Calculated properties

Formula, Space group, Method, Result, expt.
KCa2CuV2O8, P-1, HSE, theoretical min. direct gap 3.28 eV; mass density 2.92 g/cm^3; energy relative to competing phases 68 meV/atom, -
GaS, #166, HSE, theoretical min. direct gap 2.58 eV; theoretical Eg (with SOC) 2.41 eV, "GaS (3-layer polytype, R-3m): band gap 2.55 eV (film, room-temperature photoluminescence)"
ScAlN2, Pna21, HSE, theoretical min. direct gap 4.32 eV, -
KCuCdTe2, #62, HSE, theoretical min. direct gap 1.27 eV; mass density 5.17 g/cm^3; energy relative to competing phases 44 meV/atom, -
orthorhombic MoO3, -, r2SCAN+U, theoretical min. direct gap 3.30 eV, "MoO3 (orthorhombic alpha-MoO3, Pnma): smallest direct gap 3.2 eV (nanostructure, diffuse reflectance spectroscopy)"
HgTaO3, #92, HSE, theoretical min. direct gap 4.07 eV, -
Y3ScO6, #206, r²SCAN, theoretical min. direct gap 4.34 eV, -
Cs6K4Pd3Pt2C10, #8, HSE, theoretical min. direct gap 2.20 eV; theoretical Eg (with SOC) 2.02 eV, -